Within PBEsol, with HSE06's band energies, LuAuSi in F-43m (carriers: holes) is found to have a hole mobility μh along the most favorable axis, calculated with full matrix elements of 1200 cm2/V·s, a μ(m*_DOS/m0)^(3/2) for holes of 410 cm2/V·s, a τm (holes) of 210 fs, a magnitude of the Seebeck coefficient at a hole concentration of 10¹⁸ cm⁻³ in that model of 370 μV K⁻¹, an acoustic-phonon contribution to the hole resistivity, to the nearest 5% of 45 % and a hole density-of-states effective mass (HSE06 bands) of 0.49 mₑ.
TaNi2Te2 in Pnma was studied in r²SCAN, where its shear modulus equals 19 GPa and its Young's modulus equals 48 GPa.
ZnAu2O4 in I41/amd was studied in r²SCAN, where its formation energy equals -0.52 eV atom⁻¹.
GaN (gallium(III) nitride) in R3m was studied in r²SCAN, where its mean atomic volume equals 11.4 Å³/atom. Experimentally, GaN (P63mc) has a volume of 11.52 Å³/atom (diffraction).
Within r²SCAN, β1-trinickel silicide is found to have a magnetic moment of 0.00 μB per atom.
Ra2HgSn in Pmma was studied in r²SCAN, where its bulk modulus B0 equals 22 GPa.
AgAu4I4Cl in I2_12_12_1 was studied in r²SCAN, where its density ρ equals 6.33 g/cm^3, its E_compound − E_competing phases equals 35 meV per atom and its energy of cohesion equals 2.45 eV atom⁻¹.
Within r²SCAN, AlGeO3 in P-31m is found to have a formation energy of -2.46 eV atom⁻¹.
Within r2SCAN+rVV10, Ga4SnSb2Se in I-42m is found to have a shear modulus of 31 GPa and a Young's modulus of 79 GPa.
LiMgPt in Cmcm was studied in r²SCAN, where its electrical resistivity due to phonon scattering at 300 K in the direction of highest conductivity, calculated with r²SCAN equals 8.11 uOhm cm, its ratio of the largest to the smallest principal resistivity calculated with r2SCAN equals 2.39, its ρph(77 K) from Ziman's formula with r2SCAN equals 2.05 uOhm cm, its r2SCAN relative temperature coefficient of the electron-phonon resistivity, d(ln ρ)/dT, at 300 K equals 0.370 % per K, its Drude momentum relaxation time at T = 300 K calculated with r²SCAN equals 15.5 fs and its intraband plasma energy at the r2SCAN level equals 5.12 eV.
Within r2SCAN+rVV10, BeAl2SiN4 in I-4 is found to have a density ρ of 3.27 g/cm^3, an E_compound − E_competing phases of 39 meV per atom and an energy of cohesion of 5.95 eV atom⁻¹.
the (021) TbReCo surface in Cmcm was studied in r²SCAN, where its surface energy γ equals 1.94 J/m^2.
Sr3GeV2O9 in P-3m1 was studied in r²SCAN, where its magnetic moment equals 0.13 μB per atom.
Within r²SCAN, Sc7O8 in Fm-3m is found to have a magnetic moment of 0.00 μB per atom.
Within r²SCAN, MnP-type iridium monosilicide in Pnma is found to have a density ρ of 12.95 g/cm^3, an E_compound − E_competing phases of -28 meV per atom, an energy of cohesion of 6.63 eV atom⁻¹ and a density of states at the Fermi level of 0.348 per eV per atom. In experiments on it, the density is 13.1 g/cm³.
YNb3O6 in R32 was studied in DD-RSH-CAM with spin-orbit coupling, where its calculated band gap Eg equals 2.22 eV.
Within r²SCAN, the (100) KNbSi2O7 surface in P4bm is found to have an ionization potential of 4.93 eV.
V2O5 in P4/n was studied in r2SCAN+U, where its shear modulus equals 31 GPa and its Young's modulus equals 70 GPa.
Within HSE06, Ba2Ti3O8 in C2/m is found to have a calculated Eg (direct) of 4.36 eV.
sulvanite-type copper tantalum telluride (temperature: 900, bands: hse06, carriers: electrons, doping: 19) was studied in strained cells' stresses (r2SCAN+rVV10), where its longitudinal elastic constant cl (input to AMSET) equals 72 GPa.
Within r²SCAN, TaNbMoSi6 in C222 is found to have a formation energy of -0.46 eV atom⁻¹.
ScSbO4 in Cmmm was studied in HSE06, where its calculated band gap Eg equals 3.46 eV.
Within r2SCAN+rVV10, CsTlBr3 in Fm-3m is found to have a density ρ of 4.97 g/cm^3, an E_compound − E_competing phases of 23 meV per atom and an energy of cohesion of 2.79 eV atom⁻¹.
Within Boltzmann equation in r2SCAN, orthorhombic stannous tungstate (temperature: 300) is found to have a direction-averaged lattice contribution to the thermal conductivity at 300 K from Boltzmann transport theory at the r2SCAN level of 1.91 W m⁻¹ K⁻¹, a smallest eigenvalue of the κL tensor at 300 K (r2SCAN-BTE) of 1.80 W m⁻¹ K⁻¹, a lattice thermal conductivity anisotropy ratio κ_max/κ_min at 300 K (BTE, r2SCAN) of 1.16, an average frequency-normalised phonon linewidth at 300 K (Boltzmann transport, r2SCAN) of 5.47 % and a relative coherence contribution to the lattice thermal conductivity at 300 K (BTE, r2SCAN) of 28.85 %.